First-principles data

| Formula | Space group | Theory | Mean atomic volume [A^3/atom] | lab value |
|---|---|---|---|---|
| ordered Al0.25Ga0.75N | #8 | PET-MAD-S 1.6 (machine-learned potential) | 11.1 | - |
| In2Te2S | #8 | PBE | 34.7 | - |
| alpha-Ca | - | PBE | 42.2 | volume 43.34 Å³/atom (diffraction) |
| cubic Mg2Ge | - | r2SCAN | 21.4 | - |